First-principles data

formula & space group & case & experiment & method & remark & result \\
\hline
Ba3 Nb2 O9 Sr1 & P-3m1, No. 164 & -1.5% biaxial strain parallel to (10-10) & - & SevenNet-0 (machine-learned potential) & without LO-TO splitting & maximum zone-center phonon frequency (no LO-TO splitting) 798 cm^-1 \\
Nb1 S4 Sc1 & P2/c, No. 13 & - & - & optB88-vdW & - & formation energy per atom -1.5 eV per atom \\
Al2 B1 N2 P1 & Imm2, No. 44 & in the Ga2BN2P lattice & - & HSE06 & - & computed bandgap energy 1.9 eV \\
Al1 In1 Sc4 & P-6m2, No. 187 & - & - & r²SCAN & - & volume per atom 22 Å^3/atom \\
lead(II) sulfide & R3m, No. 160 & - & PbS (Fm-3m): highest zone-centre phonon 65.04 cm⁻¹ (300 K, zone-centre TO phonon) & PET-MAD-S 1.6 (machine-learned potential) & without LO-TO splitting & maximum zone-center phonon frequency (no LO-TO splitting) 224 cm^-1 \\
Al1 Co1 Ir1 Ni1 & Pmmm, No. 47 & - & - & PBEsol & - & volume per atom 12 Å^3/atom \\
Ru1 Ti1 V2 & F-43m, No. 216 & - & - & PBEsol & - & K_0 214 GPa \\
Al3 Ga3 S3 Se2 Te1 & P31m, No. 157 & -2% biaxial strain parallel to (0001) & - & r2SCAN+D3(BJ) & - & wavenumber of the lowest-lying optical phonon at the Brillouin zone centre (negative if imaginary) 65.88 cm^-1 \\